First-principles data

formula; space group; case; functional; volume [Å³ per atom]; expt.
monoclinic HfO2; P21/c; -; DFT (PBE); 12; volume = 11.53 Å³/atom (diffraction)
monoclinic TiZr2HfN4; Cm, no. 8; -; DFT (PBE); 11; -
rhombohedral AlCuAg; R3m, no. 160; -; DFT (PBE); 15; -
trigonal ZnMgO2; P3m1, no. 156; P3m1 site ordering, fraction of unlike pairs = 25%; DFT (PBEsol); 12; -
cubic nickel; Fm-3m, no. 225; uniaxially strained by -0.75% along [110]; EAM (force field); 11; unstrained Ni (Fm-3m): volume = 10.94 Å³/atom (293 K, diffraction)
Li2TaNbO6; R3; -; DFT (PBEsol); 10; -
trigonal Ge2Sc2S5; P-3m1, no. 164; -; rev-vdW-DF2; 21; -
tetragonal PdPt6Li; P4/mmm, no. 123; uniaxially strained by -1% along [001]; PET-OMat-S (machine-learned potential); 15; -